| Compound | Symmetry | Case | Method | Remark | Result | experiment |
|---|---|---|---|---|---|---|
| AgCdI3 | C2/m | - | DFT (r2SCAN) | - | volume 36.7 Å³/atom | - |
| ZrPdZnIn | Imm2 | - | DFT (r2SCAN) | - | density of states within about 0.4 eV of the Fermi level 0.349 states/eV per atom; highest zone-centre vibration of the computed cell 201.2 cm⁻¹ | - |
| LaSc₂AlN₄ | Pmmm | - | DFT (LDA) | doubtful: it includes the strain energy of another functional's geometry | energy of formation -1.71 eV/atom | - |
| Li₈PoTe₃ | Pm3̄m | - | DFT (r2SCAN) | - | density 3.807 g/cm³; mean distance to the nearest neighbour 2.834 Å; lattice constant a 6.561 Å; mean distance from Po to its 8 nearest neighbours 2.873 Å; mean distance from Te to its 8 nearest neighbours 2.830 Å | - |
| L12 TiPd3 | Pm-3m | -2% biaxial strain in the (001) plane | WC | - | volume 14.2 Å³/atom | unstrained TiPd3 (Pm-3m): volume = 13.94 Å³/atom (diffraction) |
| TiNiIn | P6₃/mmc | on the lattice of TiPtIn | DFT (r2SCAN) | - | resistivity times mean free path, ρλ (mean over directions) 13.33 10⁻¹⁶ Ω m²; resistivity times mean free path, ρλ (in the basal plane) 23.44 10⁻¹⁶ Ω m²; resistivity times mean free path, ρλ (along c) 7.160 10⁻¹⁶ Ω m² | - |
| SnSi₄C | Cm | - | B3LYP | - | volume 19.2 Å³/atom | - |
| CsKH₂S₂ | Pm | -1% biaxial strain in the (100) plane | optB88-vdW | - | computed smallest direct gap 2.913 eV | - |
| NbRuB | P-62m | - | DFT (r2SCAN) | - | density of states within about 0.2 eV of the Fermi level 0.608 states/eV per atom | - |
| ScPtPd2 | P4/mmm | at 10 GPa | HSE12 | without LO-TO splitting | top optical phonon 236 cm-1 | - |
| FrK4Br5 | Immm | - | DFT (PBEsol) | - | volume 38.3 Å³/atom | - |
| Ti2IrAl3 | R-3m | - | DFT (PBEsol) | - | volume 15.2 Å³/atom | - |
| SbSBr | C2/m | at 4 GPa | DFT (LDA) | without LO-TO splitting | top optical phonon 319 cm-1 | - |
| delafossite RhPdO₂ | - | -2% uniaxial strain along [11-20] | PET-OMat-S (machine-learned potential) | - | energy relative to the unstrained cell 2.018 meV/atom; uniaxial stress, positive in tension -2.613 GPa | - |
| In₂GaAlP₄ | P3m1 | at 4 GPa | hybrid DFT (HSE06) | - | volume 22.0 Å³/atom | - |
| PdNiGe | P4/nmm | +1% uniaxial strain along [110] | DFT (PBEsol) | without LO-TO splitting | top optical phonon 299 cm-1 | - |